DFT results

r2SCAN meta-GGA predicts that YbPt₅ (P6/mmm) has a mean atomic volume of 18 Å^3/atom.

DFT (PBEsol) gives YSc₂InN₄ (P2/m) a mean atomic volume of 12 Å^3/atom.

PET-OMAD-S (machine-learned potential) predicts that Mg4La2PtAg (Amm2) has a mean atomic volume of 24 Å^3/atom.

DFT (PBEsol) predicts that ordered LaP₀.₈As₀.₂ (Immm) has a mean atomic volume of 27 Å^3/atom.

r2SCAN meta-GGA predicts that Al5Si (P-62m) has a mean atomic volume of 16 Å^3/atom.

PET-MAD-S 1.6 (machine-learned potential) gives NbMoW4CN5 (Pm) a mean atomic volume of 10 Å^3/atom.

DFT (PBEsol) gives BaAuIn₃ (I4mm) a mean atomic volume of 27 Å^3/atom.

HSE06 hybrid DFT predicts that K2AgAuS2 (C2/m) has a mean atomic volume of 28 Å^3/atom.

r2SCAN meta-GGA predicts that Pd₆Au₄MgAl (Amm2) has a mean atomic volume of 16 Å^3/atom.

PET-MAD-S 1.6 (machine-learned potential) predicts that Cd₂SnPbP₄ (I4̄) has a mean atomic volume of 26 Å^3/atom.

DFT (PBEsol) gives La₃Te₂S (P3̄m1) a mean atomic volume of 30 Å^3/atom.

r2SCAN meta-GGA predicts that Sn₄Hg₂Se₂STe₃ (Pm) has a mean atomic volume of 31 Å^3/atom.

DFT (PBEsol) predicts that Ru₅NiIr₅Co (Imm2) has a mean atomic volume of 13 Å^3/atom.

DFT (PBEsol) gives BaCaZn₂Sn₂ (Cm) a mean atomic volume of 26 Å^3/atom.

PET-MAD-S 1.6 (machine-learned potential) gives Ba₂PtAl (R3m) a mean atomic volume of 38 Å^3/atom.

MACE-MPA-0 (machine-learned potential) gives HgTl₂SnI₄ (C2/m) a mean atomic volume of 43 Å^3/atom.

r2SCAN+rVV10 predicts that La₃Au₃As₂PH₃ (R3) has a mean atomic volume of 18 Å^3/atom.

r2SCAN meta-GGA predicts that TiIrRh₂ (P4/mmm) has a mean atomic volume of 14 Å^3/atom.

PET-OMat-S (machine-learned potential) predicts that IrFe8 (I4/mmm) has a mean atomic volume of 11 Å^3/atom.

DFT (PBEsol) gives Ag2Hg4InGaSe8 (Pm) a mean atomic volume of 27 Å^3/atom.

MACE-MPA-0 (machine-learned potential) predicts that Sr₂RhZn (R3m) has a mean atomic volume of 33 Å^3/atom.

DFT-LDA predicts that Pb2TiSnO6 (I4mm) has a mean atomic volume of 13 Å^3/atom.

r2SCAN meta-GGA gives Ga-III (I4/mmm) a mean atomic volume of 18 Å^3/atom. When Ga (Cmcm) is measured, the volume is 18.63 Å³/atom (220 K, diffraction).

PET-OMAD-S (machine-learned potential) predicts that Sc2N (I41/amd) has a mean atomic volume of 16 Å^3/atom.

MACE-MPA-0+D3(BJ) (machine-learned potential) gives HfZr₇N₈O₄ (Imm2) a mean atomic volume of 18 Å^3/atom.

PET-OMat-S (machine-learned potential) gives YNi₃Tl₂ (Cmmm) a mean atomic volume of 18 Å^3/atom.

PET-OMat-S (machine-learned potential) predicts that Zr₆FeNi (Fmmm) has a mean atomic volume of 20 Å^3/atom.

r2SCAN meta-GGA predicts that La₄Y₄Bi₃Sb (I4mm) has a mean atomic volume of 32 Å^3/atom.

MACE-MPA-0 (machine-learned potential) predicts that Sc2Ag3 (I4/mmm) has a mean atomic volume of 20 Å^3/atom.

PET-MAD-S 1.6 (machine-learned potential) gives SrCaAu2Zn2 (P-3m1) a mean atomic volume of 24 Å^3/atom.

HSE06 hybrid DFT gives CsRbMn2Br6 (P-6m2) (remark: not the ground state) a mean atomic volume of 34 Å^3/atom.

HISS gives La₄Y₄BiSb₃ (I4mm) a mean atomic volume of 32 Å^3/atom.